Computed values

| Compound | Symmetry | System | experiment | Functional | V/N [A^3/atom] |
|---|---|---|---|---|---|
| 3R-WSe₂ | - | - | WSe2 (P63/mmc): volume 20.15 Å³/atom (diffraction) | LDA | 19.5 |
| Fr₂ZnF₅ | P4/mmm | -1% uniaxial strain along [110] | - | PET-MAD-S 1.6 (machine-learned potential) | 20.4 |
| K2MoO2S2 | C2/c | - | - | HSE06 | 24.5 |
| Ti2AlC | R-3m | -1.5% biaxial strain in the (11-20) plane | - | LDA | 13.0 |
| GaPO4 | I-4 | +0.5% uniaxial strain along [110] | unstrained GaPO4 (P3121): volume 12.60 Å³/atom (173 K, diffraction) | HSE06 | 15.5 |
| B₃AlAsSb₃ | P3m1 | - | - | HSE12s | 19.1 |
| Sn₄TiS₄Se₆ | P3m1 | at 4 GPa | - | LDA | 20.8 |
| PtNi₂Cu₃ | P6̄m2 | - | - | HSE06 | 12.2 |
| CsNaOsO₄ | I4̄ | - | - | r²SCAN | 23.4 |
| Mn₂YBiO₆ | R3 | - | - | PET-OMat-S (machine-learned potential) | 12.5 |
| Al₂SSe₂ | Cc | - | - | r²SCAN+D3(BJ) | 23.7 |
| Cs2MoO2S2 | C2/c | - | - | PBEsol | 28.2 |
| TiB | P2₁/m | - | TiB (Pnma): volume 10.67 Å³/atom (diffraction) | r²SCAN+SOC | 10.6 |
| CsNdO2 | R-3m | at 4 GPa | CsNdO2 (P63/mmc) at ambient pressure: volume 20.03 Å³/atom (diffraction) | vdW-DF2 | 20.4 |
| Al₂Se₃ | I4₁md | - | Al2Se3 (Cc): volume 24.63 Å³/atom (diffraction) | SevenNet-l3i5 (machine-learned potential) | 28.7 |
| CsPbBr₃ | I4/mcm | - | CsPbBr3 (Pnma): volume 39.83 Å³/atom (diffraction) | r²SCAN | 40.7 |
| MgHfF₆ | Fm3̄m | - | - | r²SCAN | 15.7 |
| Mg₃ZnSeTe₃ | Cm | -1.5% biaxial strain in the (100) plane | - | HSE06 | 30.1 |
| RbNaGe₂H₆ | Pm | - | - | r²SCAN | 17.4 |
| NbW₃ | P4/mmm | - | - | HSE06 | 16.2 |
| HgF2 | Pnma | +3% uniaxial strain along [100] | unstrained HgF2 (Fm-3m): volume 14.17 Å³/atom (diffraction) | HSE06 | 13.6 |
| BaSrPt | I4mm | - | - | HISS | 37.0 |
| cubic ZnS | - | -1% biaxial strain in the (110) plane | unstrained ZnS (F-43m): volume 19.78 Å³/atom (diffraction) | Stillinger-Weber (force field) | 19.6 |
| NbRh | P2/m | at 12 GPa | NbRh (P4/mmm) at ambient pressure: volume 15.38 Å³/atom (diffraction) | HSE06 | 14.8 |
| MgScZnGa | Pmmm | - | - | r²SCAN+SOC | 18.0 |
| BaPd₂Ga | R3̄m | - | - | SevenNet-l3i5 (machine-learned potential) | 24.5 |
| Ta₄AlSi | I422 | - | - | vdW-DF2 | 17.5 |
| AlB2-type ScB₂ | - | - | volume 10.08 Å³/atom (diffraction) | PBEsol | 9.8 |
| TiPt2S2Se4 | P3m1 | -1.5% biaxial strain in the (0001) plane | - | LDA | 18.9 |
| zincblende InP | - | -1% biaxial strain in the (110) plane | unstrained InP (F-43m): volume 25.41 Å³/atom (diffraction) | HSE06 | 25.4 |
| TiC | I4/mmm | - | TiC (Fm-3m): volume 10.13 Å³/atom (diffraction) | PBEsol | 9.9 |
| TiSi2-type TiGe₂ | - | -0.5% uniaxial strain along [001] | unstrained TiGe2 (Fddd): volume 15.97 Å³/atom (diffraction) | HSE06 | 15.7 |